Cu$_{7}$Hg$_{3}$ (C2/m, #12) by vdW-DF -> electronic density of states near the Fermi level (within about 0.2 eV) 0.269 states/eV per atom
Al$_{5}$Co$_{2}$Ru$_{3}$ (R-3m, #166), under an applied pressure of 6 GPa by OFR2 -> electronic density of states near the Fermi level (within about 0.2 eV) 0.607 states/eV per atom
Pt$_{7}$Nb (Fm-3m, #225) by AM05 -> heat of formation -0.30 eV/atom
CsGeO6Br (P312) by AM05 -> min. optical phonon freq. at Γ (imag. as negative) 54.37 cm-1
Ni$_{4}$ZrMg$_{2}$Ge (P4/mmm, #123) by MACE-MPA-0 (machine-learned potential) -> arithmetic mean of the Voigt and Reuss shear moduli 37.82 GPa, Hill-averaged Young's modulus 101.8 GPa, elastic modulus C$_{11}$ 179.5 GPa, elastic modulus C$_{12}$ 53.73 GPa, elastic modulus C$_{13}$ 97.09 GPa, elastic modulus C$_{33}$ 130.8 GPa
VSr$_{3}$N$_{3}$ (Cmcm, #63) by DFT-r2SCAN -> a 8.901 Å, lattice parameter b 10.88 Å, c 5.422 Å, crystallographic density D$_{x}$ 4.500 g/cc, average nearest-neighbour interatomic distance 2.155 Å
Ir$_{4}$NbMg$_{3}$ (I4/mmm, #139) by DFT (LDA) -> electronic density of states near the Fermi level (within about 0.4 eV) 0.269 states/eV per atom
CO2 (R-3m), at 0.5 GPa by DFT (LDA) -> volume 11.5 Å³/atom [experimental value: CO2 (Pa-3) at ambient pressure: volume 14.82 Å³/atom (150 K, diffraction)]
urea phase IV (CH$_{4}$N$_{2}$O), under an applied pressure of 1 GPa by HSE06+D3(BJ) -> calculated electronic band gap 7.09 eV
SmAsO$_{4}$ (I4$_{1}$/a, #88), under biaxial strain of +0.8% in the (001) plane by DFT-PBEsol -> a 5.122 Å, c 11.22 Å, crystallographic density D$_{x}$ 6.529 g/cc, average nearest-neighbour interatomic distance 1.829 Å, minimum first-shell distance around O 1.712 Å, longest O bond length in the first coordination shell 1.712 Å
Ba2SrAu3In9 (Fmm2) by rev-vdW-DF2 -> electronic density of states near the Fermi level (within about 0.4 eV) 0.418 states/eV per atom
Te$_{4}$As$_{3}$PSe$_{2}$ (Cm, #8) by MN12-SX -> calculated electronic band gap 0.71 eV
Cu$_{2}$AgMn (R-3m, #166), under an applied pressure of 15 GPa by DFT-PBEsol -> volume 12.2 Å³/atom
Cd4ZnHgSe5Te (Cm), +3% uniaxial strain along [001] by Stillinger-Weber (force field) -> volume 28.1 Å³/atom
C$_{6}$H$_{8}$Cl$_{2}$N$_{2}$Pd (P2/c, #13), under biaxial strain of +2% in the (010) plane by rVV10 (remark: doubtful) -> hole effective mass (harmonic mean over directions) 1.223 mₑ
Cr3C2 (Cmcm) by SevenNet-l3i5 (machine-learned potential) -> volume 9.0 Å³/atom [experimental value: Cr3C2 (Pnma): volume 9.02 Å³/atom (diffraction)]
COTe (R3m, #160), under an applied pressure of 0.5 GPa by rVV10 -> m$_{e}$* 0.88 mₑ
BiCa$_{4}$Se$_{2}$Cl (I4/mmm, #139) by rSCAN (remark: doubtful: it includes the strain energy of another functional's geometry) -> heat of formation -1.94 eV/atom
LiZrRhPb (F-43m) by optB88-vdW -> arithmetic mean of the Voigt and Reuss shear moduli 47.97 GPa, Hill-averaged Young's modulus 125.8 GPa, elastic modulus C$_{11}$ 154.4 GPa, elastic modulus C$_{12}$ 89.28 GPa, elastic modulus C$_{44}$ 62.17 GPa
MoZr$_{2}$Cd (P4/mmm, #123) by TM -> volume 20.0 Å³/atom
Au$_{7}$Ge (Fm-3m, #225) by DFT (LDA) (remark: doubtful) -> electronic density of states near the Fermi level (within about 0.2 eV) 0.326 states/eV per atom
SnMn$_{3}$Sc$_{8}$N$_{2}$ (Amm2, #38) by DFT-r2SCAN -> volume 19.9 Å³/atom
Y2CoWO6 (R-3) by HSEsol -> calculated electronic band gap 1.07 eV
Ta3TiC2Pb2 (P3m1) by HSEsol -> volume 15.7 Å³/atom
PAs$_{3}$Te$_{6}$ (P2$_{1}$/m, #11) by DFT-r2SCAN -> average distance from the P site to its 6 nearest neighbors 3.026 Å
C$_{4}$H$_{5}$Br$_{3}$O$_{3}$ (P-1, #2), under an applied pressure of 6 GPa by r²SCAN+D3(BJ) -> m$_{e}$* 1.11 mₑ
Cd$_{5}$Ni$_{2}$Zr (I4/mmm, #139) by DFT-r2SCAN -> crystallographic density D$_{x}$ 8.927 g/cc, average nearest-neighbour interatomic distance 2.735 Å, a 4.569 Å, c 13.73 Å, average distance from the Cd site to the atoms in its nearest-neighbour shell 3.002 Å
InFeO$_{4}$ (I4$_{1}$md, #109) by DFT-HSE06 (remark: doubtful: this method may have relaxed the cell to another structure than the given one) -> volume 11.8 Å³/atom
HfTa3V4 (P4/mmm) by PET-OMat-S (machine-learned potential) -> heat of formation 0.08 eV/atom
In$_{3}$P$_{2}$As (I-4m2, #119) by AM05 (remark: doubtful: the gap is so narrow that the bands may be inverted) -> hole effective mass (harmonic mean over directions) 0.051 mₑ
ZnRh$_{3}$Ca$_{2}$ (R-3m, #166) by PBEsol+SOC -> electronic density of states near the Fermi level (within about 0.2 eV) 0.835 states/eV per atom
α-KrF2 (I4/mmm), at 1 GPa by rev-vdW-DF2 -> calculated minimum direct band gap 2.809 eV